Compound, Symmetry, Method, Volume [Å³/atom], expt.
B2 SrTe, -, DFT-PBEsol, 32, -
AlTaO₄, "C2/m, No. 12", PET-OMAD-S (machine-learned potential), 12, volume = 11.73 Å³/atom (diffraction)
Au₅Zn, "P2/m, No. 10", PET-MAD-S 1.6 (machine-learned potential), 17, -
BaCa₂PSb, "P4mm, No. 99", DFT (r2SCAN), 38, -
Na₂YLiI₅Br, "P1, No. 1", r²SCAN+D3(BJ)-ATM, 36, -
Rb4HIBr2, P2/m, MACE-MPA-0 (machine-learned potential), 41, -
InAl₃N₃P, "Pm, No. 6", DFT (r2SCAN), 14, -
MoAl₅, "Amm2, No. 38", PET-OMAD-S (machine-learned potential), 15, MoAl5 (R-3c): volume = 15.47 Å³/atom (diffraction)